First-principles data

Formula	Symmetry	Case	observed	Theory	Remark	Result
LaCuPdSb2	P4/nmm	neutral Sb vacancy (4-fold site), 40-atom cell, from the pure elements	-	DFT (PBEsol)	-	energy of formation 0.84 eV
BaSc2S3	P-3m1	tantalum-on-scandium substitution, on 1 of 8 sublattice sites	-	DFT-LDA	doubtful: it includes the strain energy of another functional's geometry	substitutional energy 3.12 eV
HfW3C4	P-1	Nb substituting for W (site 2 of 2), 1 in 12	-	SCAN+rVV10	doubtful: the cells may differ in a second way, such as a distortion that only some of them made, so their differences needn't come from the stated change	density of states N(E) averaged over approximately E_F ± 0.4 eV 0.283 states/eV per atom
Ta3TiC4	I4/mmm	(100) surface, 6.6 Å film	-	DFT (PBEsol)	-	E_vac − E_F 3.48 eV
Sb2TeSe4	C2/m	-	-	DFT-LDA	-	ΔE_f -0.09 eV per atom
AgAl7	R-3m	neutral aluminum vacancy defect (site 2 of 4), supercell of 32 atoms	-	DFT-LDA	-	density of states N(E) averaged over approximately E_F ± 0.4 eV 0.378 states/eV per atom
ScCo2NiC	P4/mmm	neutral cobalt-on-nickel antisite, vs. pure elements, 30 atoms/cell	-	SevenNet-l3i5 (machine-learned potential)	-	energy of formation -0.05 eV
CuPtCo2O4	P2/m	-	-	r2SCAN meta-GGA	-	atomic volume 10.0 Å³ per atom
PdNi2Al3	P4/mmm	(101) surface, 13.8 Å film	-	HISS	-	E_vac − E_F 4.43 eV
ordered Ga0.5Al0.5P0.625As0.375	Pmm2	-	-	r2SCAN meta-GGA	-	lattice parameter a 3.920 Å; unit-cell edge length b 7.840 Å; unit cell dimension c 11.06 Å
ordered CdTe0.75Se0.25	P-43m	-	-	r2SCAN meta-GGA	-	hole effective mass (harmonic mean over directions) 0.206 m_e; frequency of the highest optical mode at Γ in the computed cell 162.5 cm^-1; excess enthalpy over a mechanical mixture of F-43m CdSe and F-43m CdTe 10.70 meV atom⁻¹
Ti3Pd3GeSi2	Imm2	-	-	HSE06 hybrid DFT	-	threshold energy for strong absorption (10 per micrometer) 1.918 eV; spectral reflectance at 589 nm 58.49 %; real refractive index (589 nm) 6.936; absorption index k at 589 nm 1.962; real refractive index (193 nm) 2.040; absorption index k at 193 nm 2.488
Co4Ni8Cu(100) slab	C2/m	7.7 Å slab	-	DFT (PBEsol)	-	density of states N(E) averaged over approximately E_F ± 0.2 eV 1.318 states/eV per atom; degree of spin polarisation around E_F -74.20 %; maximum local spin moment 1.966 Bohr magnetons
cesium silver bismuth chloride(100) slab	I4/m	3.8 Å slab	Cs2AgBiCl6 (Fm-3m): ionisation energy 6 eV (film, UPS)	DFT (PBEsol)	-	ionisation energy 5.09 eV
LiCaAs(001) slab	Pnma	7.8 Å slab	-	DFT (PBEsol)	-	ionisation energy 2.70 eV
Cr15Sb	Immm	near pair	-	r2SCAN meta-GGA	-	minimum Sb–Sb separation 2.615 Å
Mn2Ga2Sn	-	(0001) film, about 15 Å thick (on the ordered crystal's own axes)	-	WC	-	E_vac − E_F 4.44 eV
chalcopyrite cadmium tin phosphide	-	rhenium-on-tin substitution, on 1 of 10 sublattice sites	-	DFT (PBEsol)	-	total magnetic moment per cell 1 Bohr magnetons; maximum local spin moment 0.358 Bohr magnetons
HgZn4SeTe4	Cm	-	-	PET-MAD-S 1.6 (machine-learned potential)	-	min. optical phonon freq. at Γ (imag. as negative) 29.88 cm^-1
SiGe	C2	(100) surface, 7.9 Å film, hydrogen-capped	-	HSE06 hybrid DFT	-	conduction band minimum below the vacuum level 3.03 eV
Ca2CoO3	Immm	-	-	HSE06 hybrid DFT	-	total magnetic moment per atom 0.17 μB/atom
Ni2Zn3Ge	Fd-3m	manganese-on-nickel substitution, on 1 of 8 sublattice sites	-	r2SCAN meta-GGA	-	density of states N(E) averaged over approximately E_F ± 0.4 eV 0.312 states/eV per atom; degree of spin polarisation around E_F -5.44 %; total magnetic moment per cell 3.637 Bohr magnetons; maximum local spin moment 3.239 Bohr magnetons
Pt2B	P6_3/mmc	zirconium-on-platinum substitution, on 1 of 16 sublattice sites	-	SOGGA	doubtful: it includes the strain energy of another functional's geometry	substitutional energy -1.51 eV
CoPdNi4	P3m1	(11-20) surface, 3.8 Å film	-	HSEsol	doubtful: the run may have ended in a false, metastable or unconverged electronic or spin state	total magnetic moment per atom 1.03 μB/atom